ordered In$_{0.75}$Ga$_{0.25}$Te$_{0.5}$Se$_{0.5}$ [P3m1], biaxial ε$_∥$ = -3.6%, (0001) plane by r2SCAN+rVV10 -> average volume per atom 29.7 Å^3/atom
NaHZnSiO$_4$ [P2$_1$2$_1$2$_1$], biaxial ε$_∥$ = +1.5%, (100) plane by PBEsol -> average volume per atom 11.8 Å^3/atom
ordered Hg$_{0.5}$Cd$_{0.5}$Se$_{0.5}$Te$_{0.5}$ [R3m] by LDA -> average volume per atom 24.4 Å^3/atom
HgMn$_3$S$_3$Se [Pm] by PET-OMat-S+D3(BJ) (machine-learned potential) -> average volume per atom 23.2 Å^3/atom
Fe$_4$Sr$_4$O$_{11}$ [Cmmm], -2% [001] uniaxial strain by r²SCAN -> average volume per atom 12.0 Å^3/atom; vs measured: unstrained Fe4Sr4O11 (Cmmm): volume = 12.17 Å³/atom (diffraction)
BiAu$_2$ [P6$_3$/mmc] by PET-OMAD-S (machine-learned potential) -> average volume per atom 20.9 Å^3/atom; vs measured: BiAu2 (Fd-3m): volume = 20.87 Å³/atom (diffraction)
Ta$_3$ZrSi$_4$ [Pmm2] by PBE -> average volume per atom 16.6 Å^3/atom
Fe3Pt2Co3 [P-4m2], +0.5% biaxial strain in the (001) plane by PBE -> average volume per atom 12.7 Å^3/atom
BiAuCs$_2$I$_6$ [P4/mmm] by MACE-MPA-0 (machine-learned potential) -> average volume per atom 47.2 Å^3/atom
GeBi2P2I2 [R-3m] by vdW-DF-cx -> average volume per atom 28.5 Å^3/atom
NbVCSi [R3m] by PBE -> average volume per atom 13.0 Å^3/atom
NbHfSr$_2$O$_6$ [I4/m] by r²SCAN -> average volume per atom 13.4 Å^3/atom
Ni$_6$Pd$_3$Fe$_2$Mn [Pm], -0.75% [001] uniaxial strain by PBEsol -> average volume per atom 11.9 Å^3/atom
YAgCs$_2$Cl$_6$ [Fm$\bar{3}$m], biaxial ε$_∥$ = +1%, (001) plane by LDA -> average volume per atom 28.4 Å^3/atom
Fe$_{13}$Sm$_3$B$_2$ [P6/mmm] by PBE -> average volume per atom 13.8 Å^3/atom
ZnHg$_6$S$_7$ [I$\bar{4}$m2], at a pressure of 2 GPa by PET-MAD-S 1.6 (machine-learned potential) -> average volume per atom 24.3 Å^3/atom
ordered LiTa$_{0.5}$Nb$_{0.5}$O$_3$ [R$\bar{3}$] by PBEsol -> average volume per atom 10.5 Å^3/atom
NiCoRuSi$_6$ [I4mm], at a pressure of 6 GPa by r²SCAN -> average volume per atom 13.0 Å^3/atom
ReW$_3$Se$_8$ [P$\bar{6}$m2], -0.8% [11$\bar{2}$0] uniaxial strain by PBE+D3(BJ) -> average volume per atom 19.6 Å^3/atom
GeSn$_2$SSe$_2$ [P3m1] by PBEsol -> average volume per atom 23.9 Å^3/atom
WVS4 [P-6m2], -3% biaxial strain in the (10-10) plane by PBE+D3(BJ) -> average volume per atom 16.1 Å^3/atom
ordered In$_{0.4}$Al$_{0.6}$P$_{0.4}$As$_{0.6}$ [R3m] by PBE -> average volume per atom 24.6 Å^3/atom
Ta$_3$WSi$_2$Ge$_2$ [Pm] by PBEsol -> average volume per atom 15.8 Å^3/atom
ordered Cd$_{0.375}$Zn$_{0.625}$S$_{0.625}$Se$_{0.375}$ [Cm], -0.8% [010] uniaxial strain by PBE -> average volume per atom 23.5 Å^3/atom
ZrTiSi2 [Pmc21] by CHGNet 0.3.0 (machine-learned potential) -> average volume per atom 16.5 Å^3/atom
ZrVN2 [P4/mmm] by LDA (remark: doubtful) -> average volume per atom 10.2 Å^3/atom
HgPbTe$_2$ [R$\bar{3}$m], at a pressure of 4 GPa by optB88-vdW -> average volume per atom 30.5 Å^3/atom
ordered AlP$_{0.5}$As$_{0.25}$Sb$_{0.25}$ [Pmm2], +2% [010] uniaxial strain by GFN1-xTB (tight binding) -> average volume per atom 22.4 Å^3/atom
hexagonal GeSb4Te7 [P-3m1] by rVV10 -> average volume per atom 33.1 Å^3/atom
calcite-type magnesium carbonate by r2SCAN+rVV10 -> average volume per atom 9.2 Å^3/atom; vs measured: volume = 9.31 Å³/atom (297 K, diffraction)
AlIn$_2$P$_2$As [P3m1] by optB88-vdW -> average volume per atom 25.9 Å^3/atom
ordered Hf$_{0.25}$Ti$_{0.75}$O$_2$ [Pmmm], -0.8% [010] uniaxial strain by PBEsol -> average volume per atom 10.9 Å^3/atom